| compound | space group | system | theory | remark | result | experiment |
|---|---|---|---|---|---|---|
| FeAg7 | I4/mmm | - | r²SCAN | - | largest spin moment on one atom 3.153 μB | - |
| Ru3GaGe2 | P6/mmm | P6/mmm order with 30% unlike pairs | r²SCAN | - | volume 16.7 Å³/atom | - |
| Ca2HfO4 | I4/mmm | - | SevenNet-0 (machine-learned potential) | - | volume 14.5 Å³/atom | - |
| Si3GeSn2 | P3m1 | - | HSE | - | computed band gap 0.00 eV | - |
| AgSbSn<sub>2</sub> | R-3m, rhombohedral | -0.5% (0001) biaxial strain | DFT-LDA | - | volume 25.0 Å³/atom | - |
| A15 Cr<sub>3</sub>Rh | - | +4.5% [110]/[001] shear strain | optB88-vdW | - | computed band gap 0.00 eV | unstrained Cr3Rh (A15, Pm-3n): band gap 0 eV (a metal, no gap) |
| CoPd2RuGe8 | C2 | - | AM05 | doubtful: it includes the strain energy of another functional's geometry | formation energy -0.26 eV/atom | - |
| Li | Im-3m | - | GGA-PBEsol | - | bulk modulus 13 GPa | bulk modulus 13.3 GPa (single crystal, from single-crystal elastic constants) |
| HfSe<sub>6</sub>Zr<sub>2</sub> | P-31c, trigonal | - | r²SCAN+D3(BJ) | - | electron effective mass 0.51 m_e | - |
| Mg<sub>4</sub>RuZn<sub>3</sub> | P4/mmm, tetragonal | - | DFT-LDA | doubtful: it includes the strain energy of another functional's geometry | formation energy 0.02 eV/atom | - |
| FeNi<sub>2</sub> | P-3m1, trigonal | - | WC | - | formation energy -0.02 eV/atom | - |
| AgSbSe<sub>2</sub> | P4mm, tetragonal | - | TM | doubtful: it includes the strain energy of another functional's geometry | formation energy -0.14 eV/atom | AgSbSe2 (Fm-3m): formation enthalpy -91 kJ/mol (298 K, EMF) |
| CoPtSe<sub>4</sub> | P1, triclinic | - | rVV10 | - | computed band gap 0.00 eV | - |
| Ca<sub>2</sub>PtRh<sub>3</sub> | R-3m, rhombohedral | at p = 5 GPa | HSE | - | density of states within about 0.2 eV of the Fermi level 0.367 states/eV per atom | - |
| ZnO | P3m1 | - | rMS-RPBEl | - | volume 12.4 Å³/atom | ZnO (P63mc): volume 11.80 Å³/atom (diffraction) |
| Hg<sub>5</sub>S<sub>2</sub>Te<sub>4</sub>Zn | P3m1, trigonal | +1% [1-100] uniaxial strain | r²SCAN | - | computed band gap 0.00 eV | - |